cubic La3GdPt4Bi4 (No. 215) | PBE | atomic volume 27.7 A^3/atom
rhombohedral NaLiNb2O6 (No. 146) | PW91 | atomic volume 12.4 A^3/atom
monoclinic TeSe (No. 5) | r²SCAN+D3(BJ) | atomic volume 30.4 A^3/atom
rhombohedral ScAlIn2O6 (No. 146) | PBEsol | atomic volume 11.2 A^3/atom
cubic BaSnO3 (Pm-3m) | r2SCAN | atomic volume 14.1 A^3/atom; vs experiment: volume 13.87 Å³/atom (diffraction)
β1-NiZn (No. 123) | PBEsol | atomic volume 11.5 A^3/atom; vs experiment: volume 12.19 Å³/atom (diffraction)
monoclinic ordered MoS1.5Se0.5 (No. 12) | PET-MAD-S 1.6+D3(BJ) (machine-learned potential) | atomic volume 18.6 A^3/atom
tetragonal thallium indium telluride | MS2 | atomic volume 31.8 A^3/atom; vs experiment: volume 32.38 Å³/atom (diffraction)
monoclinic NbMoS4 (No. 8) | PBE+D3(BJ) | atomic volume 17.7 A^3/atom
BaMoAsPO8 (Cm) | PW91 | atomic volume 15.0 A^3/atom
orthorhombic Rb2AgInBr3Cl3 (No. 42) | PBEsol | atomic volume 29.6 A^3/atom
rhombohedral In2Ga2AlP5 (No. 160) | SevenNet-l3i5 (machine-learned potential) | atomic volume 22.9 A^3/atom
tetragonal ScMo2Ga4 (No. 139) | MACE-MPA-0 (machine-learned potential) | atomic volume 16.4 A^3/atom
monoclinic ordered WS1.5Se0.5 (No. 6) | r²SCAN+D3(BJ) | atomic volume 18.6 A^3/atom
alpha-manganese sulphate | PBE | atomic volume 12.7 A^3/atom; vs experiment: volume 12.09 Å³/atom (diffraction)
Ba2ZnS3 (Pnma) | PET-MAD-S 1.6+D3(BJ) (machine-learned potential) | atomic volume 26.3 A^3/atom; vs experiment: volume 26.74 Å³/atom (diffraction)
trigonal AlIn2Ga3As6 (No. 157) | PBE+D3 | atomic volume 25.5 A^3/atom
cubic barium titanium oxide (No. 221) | PBEsol | atomic volume 12.5 A^3/atom; vs experiment: volume 12.86 Å³/atom (diffraction)
monoclinic SrZn2P2 (No. 12) | r2SCAN | atomic volume 20.5 A^3/atom
rhombohedral SrZrO2 (No. 160) | r2SCAN | atomic volume 19.2 A^3/atom
rhombohedral Sc2AlGaO6 (No. 146) | PBEsol | atomic volume 10.2 A^3/atom
orthorhombic Co4HfZrSi2Ge2 (No. 38) | WC | atomic volume 13.7 A^3/atom
cubic K3Ba (No. 225) | PBEsol | atomic volume 67.9 A^3/atom
monoclinic In2Ga4As5P (No. 8) | PBEsol | atomic volume 24.0 A^3/atom